Calculated properties

Compound; Symmetry; System; Functional; Remark; Result; experimental value
GeMoSi; P3₂12; (0001) in-plane biaxial strain of +1.5%, no out-of-plane cell relaxation; PBEsol; without LO-TO splitting; highest Γ-point phonon frequency 347 cm-1; -
LaO₆Pb₂Ta; R-3; -; HSE06+BSE; -; refractive index at λ = 589 nm from the Bethe–Salpeter equation 2.578; -
MgCd2ZnSO3; Pm; +1.6% uniaxial strain along [010]; r²SCAN; -; average volume per atom 16 A^3/atom; -
ZrMnCoGe; F-43m; on the lattice of TiMnCoGe; r²SCAN; -; net spin moment 0.0 Bohr magnetons per atom; -
BaNi₂P₂; I4/mmm; -; HSE12; doubtful: it relaxed to a cell whose proportions differ from the given one's by over 8%; computed bandgap 0.0 eV; band gap = 0 eV (122 type, a metal, no gap)
BrCl₂HLi₄; P2/m; -; PET-OMAD-S+D3(BJ) (machine-learned potential); -; average volume per atom 15 A^3/atom; -
CaLu₂O₄; Fd-3m; -; r²SCAN; -; computed bandgap 4.2 eV; -
Br₆IrLiNa₂; P-3m1; -; r²SCAN; -; "density ρ 4.027 g/cm3; average distance from each atom to its closest neighbor 2.620 Å; cell length a 7.277 Å; lattice parameter c 6.515 Å; mean distance d_avg of the 18 nearest atoms from the Na site 4.007 Å"; -
O₂Rb₂Zn; Ibam; -; SevenNet-0 (machine-learned potential); -; formation energy from the elements -1.3 eV atom⁻¹; -
Cs₃H₄K; Cmmm; -; PET-OMat-S (machine-learned potential); -; bulk modulus B0 9 GPa; -
Si₃Sn; Pmmn; biaxial ε∥ = -1.5%, (010) plane; B1WC; -; "computed direct gap Eg,dir 0.942 eV; strain energy 6.019 meV atom⁻¹; mean in-plane normal stress in the tension-positive convention -2.699 GPa"; -
Ru₂SnZr; Fm-3m; -; HSE06; doubtful; computed bandgap 0.5 eV; -
CdO₂Rb₂; I4/mmm; -; r²SCAN; -; computed bandgap 2.0 eV; -
In₂MgOY; P4/mmm; -; r²SCAN; -; computed bandgap 0.0 eV; -
Al₃GaRu₄; Im-3m; -; r²SCAN; -; "density ρ 8.651 g/cm3; average distance from each atom to its closest neighbor 2.586 Å; cell length a 5.973 Å; mean bond length at the Al site for 8-fold coordination 2.586 Å; mean bond length at the Ga site for 8-fold coordination 2.586 Å"; -
magnesium cyanamide (MgCN₂); R-3m; biaxial ε∥ = +2%, (0001) plane; r²SCAN; -; average volume per atom 11 A^3/atom; -
TaVNi6; Cmmm; +2% uniaxial strain along [100]; HISS; -; "DOS within ~0.2 eV of EF 0.293 states/eV per atom; strain energy 4.072 meV atom⁻¹; stress along the uniaxial loading direction (positive for tension) 6.007 GPa"; -
BaY; P-3m1; -; PET-OMat-S (machine-learned potential); -; average volume per atom 43 A^3/atom; -
ClO₃ScSr₂; P4/nmm; -; SevenNet-l3i5+D3(BJ) (machine-learned potential); -; formation energy from the elements -3.2 eV atom⁻¹; -
zinc-blende GeSi; -; [001]–[110] shear strain: +1.5%; HSE06; -; computed bandgap 1.1 eV; Si0.5Ge0.5 (alloy, amorphous): optical gap = 1.43 eV (film, hydrogenated a-Si,Ge:H, about 50 at.% Ge, magnetron sputtered, Tauc plot)
Pb₄SSeSn₂Te₄; Cm; -; PET-OMat-S (machine-learned potential); -; formation energy from the elements -0.4 eV atom⁻¹; -
ZrGeO4; I41/a; +0.8% biaxial strain in the (100) plane; rigid-ion Morse (force field); without LO-TO splitting; highest Γ-point phonon frequency 896 cm-1; unstrained ZrGeO4 (I41/a): highest zone-centre phonon = 802 cm⁻¹ (powder, Raman spectroscopy)
CdHf3N4; Pm-3m; -; LDA; -; lowest ω_opt(Γ) (< 0 if imaginary) 107.2 cm-1; -
BiBr₆MgRb; P312; constrained to the CsMgBiBr₆ lattice; HSE06; -; lowest ω_opt(Γ) (< 0 if imaginary) 31.69 cm-1; -